Simulation summary

Mo3ReO12 in Im-3m, cubic
functional: PET-OMat-S (machine-learned potential)
V/N: 13.9 A^3/atom

MgZrO3 in P4mm
functional: MACE-MPA-0+D3(BJ) (machine-learned potential)
V/N: 14.6 A^3/atom

Ag2Pd5Se in I4mm, tetragonal
functional: vdW-DF-C09
V/N: 15.8 A^3/atom

Y4CNS2 in P2/m, monoclinic, under biaxial strain of +0.8% in the (001) plane
functional: r2SCAN
V/N: 18.5 A^3/atom

Mg5Eu in Cmmm, orthorhombic
functional: r2SCAN
remark: not the ground state
V/N: 25.3 A^3/atom
observed: Mg5Eu (P63/mmc): volume 28.07 Å³/atom (diffraction)

GaHf2C in R3m, rhombohedral, under 2 GPa
functional: SCAN+rVV10
V/N: 15.6 A^3/atom

Pd5PtAs in P4/mmm, tetragonal, under biaxial strain of +1.5% in the (001) plane
functional: r2SCAN
V/N: 15.9 A^3/atom

ScBr2I in C2/m, -1.2% biaxial strain in the (001) plane
functional: rev-vdW-DF2
V/N: 32.3 A^3/atom

Ru4RhHf5 in P4/mmm, tetragonal
functional: PBEsol
V/N: 16.5 A^3/atom

Fe2RuSr3O9 in P4/mmm, tetragonal
functional: PBEsol
remark: doubtful
V/N: 11.3 A^3/atom

LuLaO3 in P3m1, trigonal, under biaxial strain of +1.6% in the (11-20) plane
functional: PBEsol
V/N: 14.5 A^3/atom

C46H54Si2 in P-1, triclinic, under 2 GPa
functional: rVV10
V/N: 8.2 A^3/atom
observed: C46H54Si2 (P-1) at ambient pressure: volume 9.48 Å³/atom (123 K, diffraction)